{"compound": "CrTeSe4", "space_group": "P2/m", "method": "r2SCAN+rVV10", "formation energy per atom [eV/atom]": -0.34}
{"compound": "Ca₈Pt₇CF₄₈", "space_group": "R3̄, no. 148", "method": "r2SCAN0", "formation energy per atom [eV/atom]": -2.61}
{"compound": "In3AsTe2", "space_group": "Immm", "method": "r²SCAN", "formation energy per atom [eV/atom]": -0.33}
{"compound": "CrICl2", "space_group": "C2/m", "method": "rev-vdW-DF2", "formation energy per atom [eV/atom]": -1.00, "experiment": "CrICl2 (phase not stated): formation enthalpy -100 kcal/mol (298 K)"}
{"compound": "ScNbN₂", "space_group": "P6₃/mmc, no. 194", "method": "r²SCAN", "formation energy per atom [eV/atom]": -1.87}
{"compound": "ordered HgTe₀.₈Se₀.₂", "space_group": "R3m, no. 160", "method": "r²SCAN", "formation energy per atom [eV/atom]": -0.20}
{"compound": "CaAg", "space_group": "Pm3̄m, no. 221", "method": "r²SCAN", "formation energy per atom [eV/atom]": -0.28, "experiment": "CaAg (Cmcm): formation enthalpy -56 kJ/mol, or -0.29 eV per atom (by solution calorimetry)"}
{"compound": "La₄AuTe₃", "space_group": "Cmmm, no. 65", "method": "r2SCAN+rVV10", "formation energy per atom [eV/atom]": -1.58}
{"compound": "Fe₄CoSiB₂", "space_group": "I4/mcm, no. 140", "method": "r²SCAN", "formation energy per atom [eV/atom]": -0.22}
{"compound": "CrZr₃Se₈", "space_group": "R3̄m, no. 166", "method": "r2SCAN+rVV10", "formation energy per atom [eV/atom]": -1.29}
{"compound": "NaTmTi₂O₆", "space_group": "Pmn2₁, no. 31", "method": "HSE06+D3", "formation energy per atom [eV/atom]": -3.26}
{"compound": "Ni₂Pd", "space_group": "I4/mmm, no. 139", "method": "r²SCAN", "formation energy per atom [eV/atom]": 0.04}
{"compound": "(NH₄)₂TiCl₆", "space_group": "Fm3̄m, no. 225", "method": "r2SCAN+rVV10", "formation energy per atom [eV/atom]": -1.08}
{"compound": "Sc16HfGe15O56", "space_group": "R-3m", "method": "r²SCAN", "formation energy per atom [eV/atom]": -2.82}
{"compound": "W₁₇O₄₇", "space_group": "P2/m, no. 10", "method": "r2SCAN+U", "formation energy per atom [eV/atom]": -2.18}
{"compound": "Ca₂Zn₅Si", "space_group": "Cmcm, no. 63", "method": "r²SCAN", "formation energy per atom [eV/atom]": -0.33}
{"compound": "Gd₃InMo₆O₂₄", "space_group": "P1, no. 1", "method": "r²SCAN", "formation energy per atom [eV/atom]": -2.52}
{"compound": "Hf₂Zr₈MnBi₅", "space_group": "I422, no. 97", "method": "r²SCAN", "formation energy per atom [eV/atom]": -0.38}
{"compound": "UMn₆Ge₆", "space_group": "Immm, no. 71", "method": "r²SCAN", "formation energy per atom [eV/atom]": -0.20}
{"compound": "Ge₂Se₃", "space_group": "P2₁/c, no. 14", "method": "r2SCAN+rVV10", "formation energy per atom [eV/atom]": -0.23}
{"compound": "Ti₂Co₁₁", "space_group": "R3̄m, no. 166", "method": "r²SCAN", "formation energy per atom [eV/atom]": -0.04}
{"compound": "HfVO₄", "space_group": "C2/m, no. 12", "method": "r²SCAN", "formation energy per atom [eV/atom]": -3.16}
{"compound": "Zr₈O₂N", "space_group": "P3̄m1, no. 164", "method": "r²SCAN", "formation energy per atom [eV/atom]": -1.39}
{"compound": "Ru₂TaGe", "space_group": "I4/mmm, no. 139", "method": "r2SCAN+rVV10", "formation energy per atom [eV/atom]": -0.37}
{"compound": "Sb₂TeS₂", "space_group": "R3m, no. 160", "method": "r2SCAN+rVV10", "formation energy per atom [eV/atom]": -0.21}
{"compound": "Ni₃Si₄", "space_group": "C2/m, no. 12", "method": "r²SCAN", "formation energy per atom [eV/atom]": -0.36}
{"compound": "Mn₄Fe₂Ga₃", "space_group": "I4/mmm, no. 139", "method": "r²SCAN", "formation energy per atom [eV/atom]": -0.11}
{"compound": "PbSn(BO₃)₂", "space_group": "R3̄, no. 148", "method": "r²SCAN", "formation energy per atom [eV/atom]": -2.15}
{"compound": "PbHfS₃", "space_group": "Pnma, no. 62", "method": "HSE06+D3", "formation energy per atom [eV/atom]": -1.33}
{"compound": "ordered CuTe₀.₂₅S₀.₇₅", "space_group": "Pmn2₁, no. 31", "method": "r²SCAN", "formation energy per atom [eV/atom]": -0.21}
{"compound": "Hf6GaSb2", "space_group": "P-62m", "method": "r²SCAN", "formation energy per atom [eV/atom]": -0.58}
{"compound": "NiGaCrO₄", "space_group": "P4₁22, no. 91", "method": "r²SCAN", "formation energy per atom [eV/atom]": -2.00}